Simulation summary

According to DFT (LDA), Cs$_{2}$Zn$_{2}$B$_{2}$AsP$_{3}$O$_{16}$ in P1 has a crystallographic density D$_{x}$ of 3.875 g/cc, a ⟨d$_{NN}$⟩ of 1.656 angstrom, an a-axis length of 7.418 angstrom, a unit-cell edge length b of 7.776 angstrom, a c-axis lattice parameter of 7.917 angstrom and a mean interatomic distance between phosphorus and its 4 nearest neighbouring atoms of 1.540 angstrom.
At the DFT (PBE) level, RuCuAl$_{4}$(100) surface in I422 (9.0 Å thick layer) shows a density of states N(E) averaged over approximately E$_{F}$ ± 0.2 eV of 0.568 states/eV per atom.
As measured, undoped TiO2 (I41/amd) has a band gap of 3.4 eV. At the revTPSS level, N substituting for O (site 3 of 5) in TiO2 in C2 (1 in 16) shows a computed largest E$_{g}$ near the Fermi energy of 1.964 eV and a computed occupied-unoccupied gap of 0.874 eV.
At the DFT (PBEsol) level, a Mg$_{\mathrm{Li}}$ center in lithium barium fluoride in Pm-3m (1/8 substitution) shows an a-axis length of 3.982 angstrom, an average distance from the dopant site to its 6 nearest neighbors of 1.954 angstrom and a volume change per atom of 2.072 %.
At the PBE+D3 level, Al$_{2}$PAs(100) surface in P-4m2 (9.9 Å thick layer) (remark: doubtful: it includes the strain energy of another functional's geometry) shows a surface formation energy of 0.97 J/m².
At the DFT (LDA) level, wurtzite magnesium telluride(10-10) surface (4.0 Å thick layer) shows a VBM depth below vacuum of 6.03 eV.
At the DFT (PBEsol) level, bcc indium(111) surface (4.3 Å thick layer) (remark: doubtful) shows a density of states N(E) averaged over approximately E$_{F}$ ± 0.2 eV of 0.294 states/eV per atom.
At the DFT (PBE) level, Ga substituting for Tl in TlPb in R-3m (12.5% Ga) shows a density of states N(E) averaged over approximately E$_{F}$ ± 0.4 eV of 0.463 states/eV per atom.
At the DFT (PBEsol) level, MgZnO$_{2}$(010) surface in Pmc2$_{1}$ (11.2 Å thick layer) shows an E$_{vac}$ − E$_{CBM}$ of 3.49 eV.
According to DFT (PBE), Mn$_{2}$FeGe(100) surface in Ama2 (8.3 Å thick layer) has a workfunction of 4.58 eV.
According to DFT (r2SCAN), Y$_{2}$PN in P4/mmm has an elastic-constant Debye temperature T$_{D}$ of 510.4 K.
At the DFT (LDA) level, a Sb$_{\mathrm{In}}$ center in LaIn$_{3}$ in Pm-3m (doped with 16.7% antimony) shows a density of states N(E) averaged over approximately E$_{F}$ ± 0.4 eV of 0.534 states/eV per atom.
At the DFT (PBE) level, AlIn3 in I4/mmm shows a V/N of 25.2 Å3/atom.
According to DFT (LDA), an ultrathin sheet of SnSSe in P3m1 (N = 2 layers) has an energy of cleavage of 0.18 J/m².
According to hybrid DFT (HSE06), Cd$_{2}$ZnTe$_{3}$(11-20) surface in P3m1 (4.5 Å thick layer) has an E$_{vac}$ − E$_{CBM}$ of 2.96 eV.
At the DFT (PBEsol) level, PdNi in P-6m2 shows an a-axis length of 2.652 angstrom and a c-axis lattice parameter of 4.184 angstrom.